Simulation summary

Within MVS, trigonal calcium magnesium nitride in P-3m1 is found to have a calculated widest gap near the Fermi level of 3.057 eV and a calculated gap between filled and empty levels of 3.057 eV. In experiments on CaMg2N2 (P-3m1), the band gap is 3.2 eV (trigonal P-3m1, powder, 300 K, diffuse reflectance).
Neutral Zr_Ca in cubic Ca6ZrSe8 in Fm-3m (simulation box of 30 atoms) was studied in hybrid DFT (HSE06) (remark: doubtful: the moment doesn't fit the electron count, so bands are partly filled on this k-mesh), where its calculated widest gap near the Fermi level equals 1.710 eV, its calculated gap between filled and empty levels equals 0.000 eV, its net spin moment of the cell equals 1.5 μB and its largest spin moment on one atom equals 0.733 μB.
Within hybrid DFT (HSE06), Pb substituting for Mn in CsMnTe2 in P-1 (1 in 8) is found to have a calculated widest gap near the Fermi level of 0.750 eV, a calculated gap between filled and empty levels of 0.000 eV, a net spin moment of the cell of 3.004 μB and a largest spin moment on one atom of 4.281 μB.
As substituting for Se (next to 3 Cd and 1 Mg) in MgCd5S2Se4 in R3 (1 in 8) was studied in hybrid DFT (HSE06), where its calculated widest gap near the Fermi level equals 0.666 eV, its calculated gap between filled and empty levels equals 0.666 eV, its net spin moment of the cell equals 1 μB and its largest spin moment on one atom equals 0.417 μB.